{"formula": "Ca₂ScSbO₆", "sg": "P4/mmm", "xc": "DFT (r2SCAN)", "theoretical minimum direct band gap [eV]": 2.223}
{"formula": "Hf₂SnS₃Se₃", "sg": "P3m1", "xc": "HSE12s", "theoretical minimum direct band gap [eV]": 2.003}
{"formula": "BaTi2O5", "sg": "C2/m", "case": "at 4 GPa", "xc": "SG4", "theoretical minimum direct band gap [eV]": 2.393}
{"formula": "ZrTiO4", "sg": "P-421m", "case": "-1% uniaxial strain along [001]", "xc": "RS-DDH", "theoretical minimum direct band gap [eV]": 4.017, "experiment": "unstrained ZrTiO4 (alloy, Pbcn): band gap = 3.65 eV (diffuse reflectance at room temperature)"}